DFT results

With r2SCAN+rVV10, we obtain for the Bi2 Nd3 Se1 (10-13) surface in #164 a workfunction of 3.34 eV. Calculations on Ir1 Ni3 Y4 in #25 with r²SCAN yield a magnetic moment per atom of 0.00 μ_B/atom. With HSEsol, we obtain for Cs2 Te1 in #62 (remark: without LO-TO splitting) a highest optical phonon frequency at Γ of 89 1/cm. With r²SCAN, we obtain for Be1 Ge2 Hg1 P4 in #82 a shear modulus G of 53 GPa and a Young modulus of 131 GPa. Calculations on Ca2 Ge1 in #62 (start: r²SCAN, carriers: holes) with G₀W₀@r2SCAN yield a minimum directional hole effective mass (G₀W₀) of 0.17 m0, a hole mass m_h at the G_0W_0 level (max. over directions) of 2.24 m0, an assured hole DOS mass m_dh from single-shot GW of 0.77 m0, a G0W0 Fermi surface complexity factor for holes of 2.5 and an assured hole complexity factor (G0W0) of 2.5. With HSE06+D3, we obtain for SnS2 in Fdd2 a calculated lowest direct bandgap of 3.25 eV, a calculated E_g (with SOC) of 3.24 eV, a crystallographic density D_x of 3.48 g cm⁻³ and an energy above the convex hull of competing phases of 141 meV per atom. As measured, SnS2 (P-3m1) has a smallest direct gap of 2.88 eV (optical measurement) and a band gap of 2.1 eV (n-type). As measured, SnS2 (α) has a density of 4.5 g/cm³. With r²SCAN, we obtain for Ag2CdGeTe2Se2 in C2 a lattice contribution to the thermal conductivity at room temperature, maximized over direction (Boltzmann equation, r2SCAN functional) of 0.68 W/(m·K). With r2SCAN+U, we obtain for Cr1 Fe1 Mg1 O4 in #91 (temperature: 300) a four-phonon scattering fraction for heat-carrying modes at room temperature from the Boltzmann transport equation with r2SCAN+U of 2.3 % and a r2SCAN+U BTE phonon MFP at 50% thermal conductivity accumulation at room temperature of 156.9 nm. With r2SCAN+rVV10, we obtain for Hf1 Te4 in #124 an enthalpy of formation of -0.58 eV/atom. Calculations on ordered Mg0.75Zn0.25Te in #121 (temperature: 900, bands: hse06, carriers: holes, doping: 19) with AMSET without the carriers' screening of phonons (r2SCAN's bands fitted to HSE06's, with spin-orbit coupling) yield a p-type carrier mobility at 900 K computed with AMSET of 7 cm2/V·s, an AMSET-calculated p-type mobility at 900 K along the axis with the second-highest mobility of 7 cm2/V·s, a relative contribution of polar optical phonons to hole scattering in the pure crystal at 900 K of 92 %, a hole POP scattering rate at 900 K (undoped crystal) of 259.6 per ps, an AMSET-calculated mobility at 900 K for a hole concentration of 10¹⁹ cm⁻³ of 6 cm2/V·s and a p-type conductivity at p = 10¹⁹ cm⁻³ and 900 K (AMSET) of 10 S/cm. With r²SCAN, we obtain for the Ga1 Pt1 Ti2 (212) surface in #123 a specific surface energy of 1.92 J/m2. With HSE06, on the structure from r2SCAN+U, of the electrons alone, at long wavelengths, we obtain for Li1 O6 V3 in #146 a linear birefringence of 0.300 and an optical refractive index of 2.433. With r2SCAN+rVV10, we obtain for the O7 Sb3 V1 (-111) surface in #2 an E_vac − E_VBM of 6.42 eV. With r2SCAN+rVV10, we obtain for NaCl-type InTe a magnetic moment per atom of 0.00 μ_B/atom. Calculations on α-Ta2C in #164 with r2SCAN, for the best-conducting or the mean polarisation (remark: above a zero of ε1 at 0.58 eV that is too damped to count) yield a lowest plasmon energy for the most conductive or the average polarisation of 22.66 eV. Calculations on the Ga2 O9 Y4 (001) surface in #14 with r2SCAN+rVV10 (remark: perhaps lowered by a distortion) yield a specific surface energy of 1.49 J/m2.